Simulation summary

| Compound | Space group | System | Theory | Result | experiment |
|---|---|---|---|---|---|
| hexagonal LiCuS | P-6m2, #187 | - | PBEsol | shear modulus (Hill average) 10.79 GPa; Young's modulus (Hill average) 30.54 GPa; elastic constant C11 147.4 GPa; elastic constant C12 124.6 GPa; elastic constant C13 7.13 GPa; elastic constant C33 68.28 GPa | - |
| cubic Mg2Si | Fm-3m, #225 | +2% strain applied along the [111] axis | vdW-DF-C09 | calculated smallest direct gap 1.730 eV | unstrained Mg2Si (fluorite, Fm-3m): smallest direct gap 2.1 eV (Γ15 to Γ1 transition, from optical spectra) |
| cubic ZnY3N | Pm-3m, #221 | - | r2SCAN | volume 21.6 Å³ per atom | - |
| trigonal NbMoS3Se | P3m1, #156 | +0.75% strain applied along the [11-20] axis | HSE06+D3(BJ) | calculated band gap 0.00 eV | - |
| hexagonal LaRh2Zn3 | P6/mmm, #191 | +2% strain applied along the [1-100] axis | PBEsol | volume 17.1 Å³ per atom | - |
| SrCdSi | I-4m2 | - | PET-MAD-S 1.6 (machine-learned potential) | volume 26.5 Å³ per atom | - |
| beta-Ga2Se3 | - | - | GLLB-SC | calculated band gap 2.05 eV | band gap 2.28 eV (optical absorption edge) |
| monoclinic CaThBr6 | C2/m, #12 | - | rev-vdW-DF2 | hole mass (harmonic mean over directions) 1.815 m_e | - |
| Al3Au4Zn | P4/mmm | - | r2SCAN | volume 16.0 Å³ per atom | - |
| orthorhombic LaYCu2In6 | Amm2, #38 | - | r²SCAN+SOC | formation energy -0.42 eV per atom | - |
| monoclinic Cu4Cd2SiGeS8 | Pm, #6 | - | r2SCAN | volume 19.4 Å³ per atom | - |
| orthorhombic Hf2Nb2CN2 | Imm2, #44 | - | r²SCAN+SOC | volume 12.8 Å³ per atom | - |